Simulation summary

At the r²SCAN+rVV10 level, V3C (Pnma) shows a calculated band gap of 0.00 eV.
At the r2SCAN meta-GGA level, Ta4NbV3Fe4 (P2/m) shows an average Nb-site bond length (6 nearest neighbors) of 2.495 Å.
According to r2SCAN meta-GGA, Li4CuBr5 (No. 160) (-1% axial strain in the [11-20] direction) has a mean atomic volume of 24.2 Å^3/atom.
According to GGA-PBEsol, EuPd5 (P6/mmm) (+1% biaxial strain in the (0001) plane) has a relative change in the (0001) interplanar spacing of -0.791 %.
According to BLYP, Ta2V3Rh (R-3m) has a calculated band gap of 0.00 eV.
At the GGA-PBEsol level, YCrFeCoC (No. 47) (biaxially strained by -4.5% in the (001) plane) shows an a-axis length of 3.713 Å, a unit cell dimension b of 3.717 Å, a cell length c of 4.068 Å, a mass density of 7.918 g/cm3, a nearest-neighbor distance averaged over all atoms of 2.046 Å and a shortest C nearest-neighbour distance of 1.856 Å.
At the HSE06 hybrid DFT level, Ca3ScNP2 (Immm) shows a calculated lowest direct band-gap energy E_dir of 1.410 eV.
According to optB88-vdW, B2 PdAl (Pm-3m) has a mean atomic volume of 14.7 Å^3/atom.
According to LAK, Ca2SnO4 (No. 55) (biaxially strained by -1.5% in the (010) plane) has a mean atomic volume of 13.1 Å^3/atom. Measurements on unstrained Ca2SnO4 (Pbam) find a volume of 13.02 Å³/atom (diffraction).
According to optB88-vdW, Cu5Sn (No. 155) (shear strain of +0.75% between the [1-100] and [0001] directions) has a density of states within about 0.2 eV of the Fermi energy of 0.278 states/eV per atom.
At the r2SCAN meta-GGA level, LaZrPt2Ge2 (No. 164) shows a mean atomic volume of 20.2 Å^3/atom.
At the r2SCAN meta-GGA level, Cd2WNbN4 (No. 187) (at a pressure of 7.5 GPa) shows a mean atomic volume of 11.3 Å^3/atom.
According to DFT-LDA, Pd2Cu3Au3 (No. 10) has a density of states within about 0.2 eV of the Fermi energy of 0.435 states/eV per atom.
At the optB88-vdW level, BaCaPH (P63mc) shows a Voigt–Reuss–Hill shear modulus of 16.34 GPa, a modulus of elasticity (Hill average) of 42.34 GPa, an elastic constant C11 of 65.09 GPa, an elastic constant C12 of 29.82 GPa and an elastic constant C13 of 28.32 GPa.
According to r2SCAN meta-GGA, Y3InN2 (No. 194) (at a pressure of 12 GPa) has a change in cell volume of -8.754 %.
According to r2SCAN meta-GGA, Ni6IrCo (No. 123) has a net magnetic moment μ of 0.92 Bohr magnetons per atom.